At the PBEsol level, Se_Te in AgAl₃As₂Te₂ (#115) (substitution level 1/8) shows a calculated widest band gap in the vicinity of the Fermi level of 0.704 eV and a calculated ε(lowest unoccupied) − ε(highest occupied) of 0.704 eV. According to HSE06, Hg_Ag in silver chromium thiophosphate (#13) (substitution level 1/4) (remark: not the ground state) has a calculated widest band gap in the vicinity of the Fermi level of 1.668 eV, a calculated ε(lowest unoccupied) − ε(highest occupied) of 0.000 eV, a total spin magnetic moment of the cell of 11 Bohr magnetons and a largest local magnetic moment (spin contribution) of 2.878 Bohr magnetons. Experiment gives undoped AgCrP2S6 (P2/c) an optical gap of 1.32 eV (300 K, absorption onset from transmission and reflection). At the evGW0@r2SCAN level, Y₃ScO₆ (#148) shows a calculated widest band gap in the vicinity of the Fermi level of 6.454 eV and a calculated ε(lowest unoccupied) − ε(highest occupied) of 6.454 eV. At the DSH level, S_Hf⁰ in YAgHfS₄ (#74) (supercell of 28 atoms) shows a calculated widest band gap in the vicinity of the Fermi level of 1.490 eV and a calculated ε(lowest unoccupied) − ε(highest occupied) of 1.490 eV. At the HSE06 level, Se substituting for Si in ZrSiO4 (I41/amd) (1 in 6) shows a calculated widest band gap in the vicinity of the Fermi level of 4.439 eV and a calculated ε(lowest unoccupied) − ε(highest occupied) of 4.439 eV. Measurements on undoped ZrSiO4 (I41/amd) find a band gap of 7.1 eV (estimate from synchrotron-excited luminescence spectra). According to HSE06, V_Se⁰ (next to 1 Be and 3 Zn) in Be₂CdZn₂Se₅ (#160) (supercell of 40 atoms) has a calculated widest band gap in the vicinity of the Fermi level of 1.840 eV and a calculated ε(lowest unoccupied) − ε(highest occupied) of 1.840 eV. According to HSE06, Ru substituting for Fe in NaFeS2O8 (C2/m) (1 in 4) (remark: not the ground state; doubtful) has a calculated widest band gap in the vicinity of the Fermi level of 1.480 eV, a calculated ε(lowest unoccupied) − ε(highest occupied) of 1.480 eV, a total spin magnetic moment of the cell of 4 Bohr magnetons and a largest local magnetic moment (spin contribution) of 4.290 Bohr magnetons. According to r2SCAN+rVV10, Ni_Cu in CuAu-ordered copper aluminum diselenide (substitution level 1/8) has a calculated widest band gap in the vicinity of the Fermi level of 1.112 eV and a calculated ε(lowest unoccupied) − ε(highest occupied) of 0.000 eV. Experiment gives undoped CuAlSe2 (chalcopyrite, I-42d) a band gap of 2.67 eV (298 K). At the HSE06 level, Se_S⁰ (site 2 of 2) in a sheet of In₈TeS₂Se₅ (supercell of 32 atoms) shows a calculated widest band gap in the vicinity of the Fermi level of 2.281 eV and a calculated ε(lowest unoccupied) − ε(highest occupied) of 2.281 eV. According to HSE06, In₃Al₄As₄Sb₃ (#8) has a calculated widest band gap in the vicinity of the Fermi level of 0.328 eV and a calculated ε(lowest unoccupied) − ε(highest occupied) of 0.328 eV. According to PBEsol, Tl₂PdHg₂Cl₈ (#12) has a calculated widest band gap in the vicinity of the Fermi level of 1.582 eV and a calculated ε(lowest unoccupied) − ε(highest occupied) of 1.582 eV. At the HSE06 level, Al_In⁰ (site 2 of 2) in In₂Al₃BAs₆ (#8) (supercell of 36 atoms) shows a calculated widest band gap in the vicinity of the Fermi level of 1.200 eV and a calculated ε(lowest unoccupied) − ε(highest occupied) of 1.200 eV. At the HSE06 level, B_Ge in monoclinic indium germanate (substitution level 1/6) shows a calculated widest band gap in the vicinity of the Fermi level of 2.465 eV, a calculated ε(lowest unoccupied) − ε(highest occupied) of 2.465 eV, a total spin magnetic moment of the cell of 1 Bohr magnetons and a largest local magnetic moment (spin contribution) of 0.409 Bohr magnetons. In the lab, undoped In2Ge2O7 (C2/m) shows a band gap of 4.43 eV. According to DD-RSH-CAM, SrCoO6At (P312) has a calculated widest band gap in the vicinity of the Fermi level of 3.689 eV and a calculated ε(lowest unoccupied) − ε(highest occupied) of 3.689 eV. At the HSE06 level, Mn₂GeI₆ (#162) (remark: not the ground state) shows a calculated widest band gap in the vicinity of the Fermi level of 3.232 eV, a calculated ε(lowest unoccupied) − ε(highest occupied) of 3.232 eV and a largest local magnetic moment (spin contribution) of 4.693 Bohr magnetons. At the HSE06 level, Zn_Hg⁰ (next to 3 Se and 1 Te) in HgZnSeTe (#160) (supercell of 32 atoms) shows a calculated widest band gap in the vicinity of the Fermi level of 0.693 eV and a calculated ε(lowest unoccupied) − ε(highest occupied) of 0.693 eV. At the HSE06 level, V_F⁰ (site 2 of 3) in CsSc₂F₇ (#65) (supercell of 30 atoms) shows a calculated widest band gap in the vicinity of the Fermi level of 5.534 eV, a calculated ε(lowest unoccupied) − ε(highest occupied) of 1.945 eV, a total spin magnetic moment of the cell of 1 Bohr magnetons and a largest local magnetic moment (spin contribution) of 0.119 Bohr magnetons. At the HSE06 level, copper cadmium germanium sulfide (#121) shows a calculated widest band gap in the vicinity of the Fermi level of 1.639 eV and a calculated ε(lowest unoccupied) − ε(highest occupied) of 1.639 eV. In the lab, Cu2CdGeS4 (orthorhombic wurtzite-like, Pmn21) shows a band gap of 2.05 eV (quoted from earlier experiment). At the PBEsol level, Si_P in a sheet of MgPSe₃ (with 7.14% silicon) shows a calculated widest band gap in the vicinity of the Fermi level of 2.000 eV and a calculated ε(lowest unoccupied) − ε(highest occupied) of 0.000 eV. According to DD-RSH-CAM, SO3 (P21/c) has a calculated widest band gap in the vicinity of the Fermi level of 10.83 eV and a calculated ε(lowest unoccupied) − ε(highest occupied) of 10.83 eV. According to optB88-vdW, W_Mo⁰ (site 2 of 2) in WMo₃Se₈ (#44) (supercell of 24 atoms) has a calculated widest band gap in the vicinity of the Fermi level of 0.903 eV and a calculated ε(lowest unoccupied) − ε(highest occupied) of 0.903 eV. At the LC-ωPBE level, Te substituting for S (next to 1 Ga, 1 Mg and 2 Sc) in MgScGaS4 (Imma) (1 in 16) shows a calculated widest band gap in the vicinity of the Fermi level of 5.561 eV and a calculated ε(lowest unoccupied) − ε(highest occupied) of 5.561 eV. According to HSE06, Sb_Zn in Ra₂ZnTeO₆ (#225) (substitution level 1/4) has a calculated widest band gap in the vicinity of the Fermi level of 1.727 eV and a calculated ε(lowest unoccupied) − ε(highest occupied) of 0.000 eV. At the HSE06 level, Mg₃Cd₃S₂Te₄ (#1) shows a calculated widest band gap in the vicinity of the Fermi level of 1.994 eV and a calculated ε(lowest unoccupied) − ε(highest occupied) of 1.994 eV. At the LDA level, Chevrel-phase Mo₃S₄ shows a calculated widest band gap in the vicinity of the Fermi level of 0.377 eV and a calculated ε(lowest unoccupied) − ε(highest occupied) of 0.000 eV. As measured, Mo3S4 (R-3) has a band gap of 0 eV (Mo6PbS8 type, a metal, no gap). At the HSE06 level, InGa₂P₃ (#5) shows a calculated widest band gap in the vicinity of the Fermi level of 2.163 eV and a calculated ε(lowest unoccupied) − ε(highest occupied) of 2.163 eV. At the HSE06 level, Baᵢ⁰ in BaSrTe₂ (#166) (supercell of 28 atoms) shows a calculated widest band gap in the vicinity of the Fermi level of 2.303 eV and a calculated ε(lowest unoccupied) − ε(highest occupied) of 0.000 eV. According to TM, Ce substituting for Sr (4-fold site) in SrHfO3 (Cmcm) (1 in 8) has a calculated widest band gap in the vicinity of the Fermi level of 3.898 eV and a calculated ε(lowest unoccupied) − ε(highest occupied) of 0.000 eV. Experimentally, undoped SrHfO3 (cubic perovskite, Pm-3m) has a band gap of 6.1 eV. According to TASK, Te_Cd in cadmium indate (#141) (substitution level 1/4) has a calculated widest band gap in the vicinity of the Fermi level of 1.171 eV and a calculated ε(lowest unoccupied) − ε(highest occupied) of 0.746 eV. At the PBEsol level, Ru_Ti in anatase titanium dioxide (substitution level 1/10) shows a calculated widest band gap in the vicinity of the Fermi level of 0.939 eV and a calculated ε(lowest unoccupied) − ε(highest occupied) of 0.159 eV. In experiments on undoped TiO2 (anatase, I41/amd), the band gap is 3.2 eV. According to HISS+SOC, Seᵢ⁰ in Mg₂SeTe (#160) (supercell of 52 atoms) has a calculated widest band gap in the vicinity of the Fermi level of 2.776 eV and a calculated ε(lowest unoccupied) − ε(highest occupied) of 2.776 eV. At the DD-r2SCANH level, Se substituting for Cl (6-fold site) in RbCl2 (I4/mmm) (1 in 20) (remark: doubtful) shows a calculated widest band gap in the vicinity of the Fermi level of 2.744 eV.